Experimentally, unstrained Sb2O3 (Fd-3m) has a volume of 17.10 Å³/atom (diffraction). Calculations on Sb2O3 in P21/c (-2.4% biaxial strain in the (010) plane) with PET-OMat-S+D3(BJ) (machine-learned potential) yield a volume per atom of 15.8 Å3/atom.

With hybrid DFT (HSE06), we obtain for NbNi4Ga in C2/m (+2% biaxial strain in the (010) plane) (remark: doubtful: it relaxed to a cell whose proportions differ from the given one's by over 8%) a theoretical E_g of 0.00 eV.

Calculations on alpha-Sn in Fd-3m, #227 (+1.6% uniaxial strain along [001], other dimensions held) with HSE03 yield a density of electronic states g(E) within roughly 0.2 eV on either side of the Fermi level of 0.019 states/eV per atom.

With DFT (PBEsol), we obtain for MgNi₄Sb in F-43m, #216 a lowest q = 0 optical phonon frequency ν_opt (minus sign if imaginary) of 30.09 cm^-1.

With DFT (PBEsol), we obtain for Ga5AlN4As2 in P3m1 (remark: without LO-TO splitting) a maximum zone-center phonon frequency (no LO-TO splitting) of 610 cm^-1.

With TPSSh, we obtain for ZrRhSb in F-43m a theoretical E_g of 1.56 eV.

Calculations on CaLaNi₂Si₄ in Amm2, #38 with DFT (r2SCAN) (remark: without LO-TO splitting) yield a maximum zone-center phonon frequency (no LO-TO splitting) of 389 cm^-1.

With PET-OMat-S (machine-learned potential), we obtain for ScZrIn in P6₃/mmc, #194 (remark: without LO-TO splitting) a maximum zone-center phonon frequency (no LO-TO splitting) of 223 cm^-1.

Calculations on Cd₃HgSb₄As₃P in R3m, #160 with hybrid DFT (HSE06) yield an enthalpy of formation of 0.13 eV per atom.

Calculations on bcc Li (-1.2% uniaxial strain along [001]) with DFT (PBEsol) yield a ρλ perpendicular to the c-axis of 9.426 10⁻¹⁶ Ω m², a c-axis resistivity–mean free path product of 9.407 10⁻¹⁶ Ω m², an E_strain of -0.022 meV/atom and a stress along the uniaxial loading direction (positive for tension) of 0.044 GPa.

Measurements on unstrained SrCuO2 (Cmcm) find a highest zone-centre phonon of 580 cm⁻¹ (single crystal, polarized far-infrared reflectivity fit). With MACE-MPA-0 (machine-learned potential), we obtain for SrCuO₂ in P4/mmm, #123 (on the lattice of CaCuO2) (remark: without LO-TO splitting) a maximum zone-center phonon frequency (no LO-TO splitting) of 560 cm^-1.

With DFT (PBEsol), we obtain for Au₂SnSb in R-3m, #166 (-1.5% biaxial strain in the (11-20) plane) a lowest q = 0 optical phonon frequency ν_opt (minus sign if imaginary) of 78.14 cm^-1.

With DFT (PBEsol), we obtain for KNa₂BiBr₆ in R3, #146 (+1.6% biaxial strain in the (0001) plane, other dimensions held) a lowest q = 0 optical phonon frequency ν_opt (minus sign if imaginary) of 41.02 cm^-1.

Calculations on SrAg₂Ga in R-3m, #166 with DFT (PBEsol) yield a density of 6.538 g/cc, a mean nearest-neighbour distance of 2.799 Å, a lattice constant a of 4.538 Å, a unit-cell edge length c of 15.94 Å and an average distance from the Ag site to its 6 nearest neighbors of 2.747 Å.

Measurements on PbSb2O6 (P-31m) find a volume of 14.54 Å³/atom (diffraction). With hybrid DFT (HSE06), we obtain for PbSb2O6 in C2/m a volume per atom of 15.3 Å3/atom.

In experiments on GaAsO4 (P3121), the volume is 13.61 Å³/atom (173 K, diffraction). Calculations on GaAsO₄ in I-4, #82 with BLYP yield a volume per atom of 17.2 Å3/atom.

Calculations on Ru₂CuAl₃ in Cmmm, #65 with DFT (PBEsol) yield a density of electronic states g(E) within roughly 0.2 eV on either side of the Fermi level of 0.317 states/eV per atom, a G_VRH of 103.6 GPa, a Hill-averaged Young's modulus of 262.6 GPa, an unscreened plasma energy averaged over polarisation directions of 4.447 eV, a ⟨ρλ⟩ (orientational average) of 15.62 10⁻¹⁶ Ω m² and a Poisson's ratio ν_H in the Hill approximation of 0.268.

With DFT-LDA, we obtain for Li₄BaN₂ in I4₁/amd, #141 a theoretical direct band gap of 1.042 eV.

With DFT (r2SCAN), we obtain for Sn₂GeSiO₈ in C2/m, #12 (remark: without LO-TO splitting) a maximum zone-center phonon frequency (no LO-TO splitting) of 833 cm^-1.

With rMS-RPBEl, we obtain for Ti₂Pt₂Au₂InAl in P-4m2, #115 an enthalpy of formation of -0.69 eV per atom.

With HSE06+D3(BJ), we obtain for SnClBr₃ in Cc, #9 a theoretical E_g of 2.76 eV.

With DFT (PBEsol), we obtain for AuIn₅S₄Se₄ in P-42m, #111 a lowest q = 0 optical phonon frequency ν_opt (minus sign if imaginary) of 19.73 cm^-1.

Calculations on Ti₄NbMo₃C₄ in R3m, #160 with DFT (r2SCAN) yield an enthalpy of formation of -0.50 eV per atom.

Calculations on Ta3NbHf2C6 in P3m1 with DFT (PBEsol) yield a volume per atom of 11.3 Å3/atom.